Calculated properties

r²SCAN run on Sr₃ZrTi₂O₉ (Cmmm, #65), ε_biax = -0.75% in the (001) plane finished: computed band-gap energy = 2.61 eV
GGA-PBEsol run on Mg₆ZnO₇ (R3̄m, #166), ε_biax = -0.75% in the (101̄0) plane finished: computed band-gap energy = 3.53 eV
PW91 run on IrRh₂ (P3̄m1, #164), ε_biax = -2.4% in the (0001) plane finished: computed band-gap energy = 0.00 eV
GFN1-xTB (tight binding) run on Si₇C (P4̄3m, #215) finished: computed band-gap energy = 0.00 eV
r²SCAN run on LaScO₃ (P3m1, #156), in the unit cell of LaYO₃ finished: computed band-gap energy = 3.80 eV; vs lab value: unstrained LaScO3 (Pnma): band gap = 6.0 eV (onset of optical conductivity)
PBE0 run on PbLi2Sn (Fm-3m) finished: computed band-gap energy = 0.00 eV
WC run on α-quartz SiO₂, (0001) biaxial strain, ε∥ = +1%, ε⊥ = 0 finished: computed band-gap energy = 5.88 eV; vs lab value: unstrained SiO2 (quartz, P3121): band gap = 9.0 eV (approximate)
PBE+D3(BJ) run on 1T-HfSe₂ finished: computed band-gap energy = 0.27 eV; vs lab value: band gap = 1.1 eV